Calculated properties

We ran r2SCAN on CrTiN2 (I41/amd) and found that its volume is 9.2 Å³/atom.

When La2NiScO6 (P21/c) is calculated with r²SCAN+U, the volume is 12.4 Å³/atom.

We ran r2SCAN on Na₆(C₂)(CN₂)₂ (Fmmm, no. 69) and found that its volume is 13.6 Å³/atom.

Experimentally, ZrCl2 (R3m) has a volume of 21.33 Å³/atom (diffraction). When zirconium(II) chloride (C2/m, no. 12) is calculated with r²SCAN+D4, the volume is 23.7 Å³/atom.

In the lab, FeF2 (P42/mnm) shows a volume of 12.17 Å³/atom (diffraction). When iron difluoride (C2/m, no. 12) is calculated with r²SCAN+U, the volume is 12.8 Å³/atom.

When HgGa2S4 (I-4) is measured, the volume is 22.21 Å³/atom (diffraction). We ran r²SCANh on defect chalcopyrite mercury gallium sulfide and found that its volume is 22.8 Å³/atom.

We ran r2SCAN on Co₂ZnGeSi (P3m1, no. 156) and found that its volume is 12.6 Å³/atom.

When Cr₈As₃P (P4mm, no. 99) is calculated with r2SCAN, the volume is 15.1 Å³/atom.